We ran WC on Cd2GeO4 (I4/mmm) (remark: doubtful) and found that its hole mass (harmonic mean over directions) is 1.603 m_e.
When CGeSi (Ima2) (external pressure of 1.5 GPa) is calculated with r²SCAN, the longest distance from Ge to its first shell of neighbours is 2.148 Å and the change in volume is -1.423 %.
When C6H4ClNO (P21) (external pressure of 1 GPa) is calculated with r2SCAN+D3(BJ), the hole mass (harmonic mean over directions) is 5.433 m_e.
We ran HSE06 on Cu2Gd (Imma) (-1.5% equibiaxial strain in (001)) and found that its calculated band gap is 0.00 eV.
When Sr2HfNiO6 (P4/mmm) (-2.25% biaxial strain in the (110) plane, other dimensions held) is calculated with PBEsol, the net magnetic moment is 0.00 μB/atom.
We ran PET-MAD-S 1.6+D3(BJ) (machine-learned potential) on zirconium(IV) molybdate (C2/m) (-0.8% axial strain in the [001] direction) and found that its volume is 14.5 Å³/atom. Experimentally, unstrained ZrMo2O8 (C2/c) has a volume of 13.00 Å³/atom (diffraction).
When Fe2NaSb2 (I4/mmm) (+0.8% axial strain in the [100] direction) is calculated with PBEsol, the net magnetic moment is 0.82 μB/atom.
When C6H16O14 (P-1) is calculated with HSE06+D3, the calculated smallest direct gap is 7.155 eV.
When As8GeMg4Sn3 (P1) is calculated with LDA, the calculated band gap is 0.52 eV.
When Na4O5Se (I4) (at the lattice parameters of Na4TeO5) is calculated with HSE06, the calculated smallest direct gap is 3.475 eV.
When Al5Ni4 (I4/mmm) is calculated with PBEsol, the volume is 12.4 Å³/atom.
We ran HSE06 on beta′-molybdic oxide (external pressure of 1.5 GPa) and found that its calculated smallest direct gap is 2.978 eV. Experimentally, MoO3 (orthorhombic alpha-MoO3, Pnma) has a smallest direct gap of 3.2 eV (nanostructure, diffuse reflectance spectroscopy).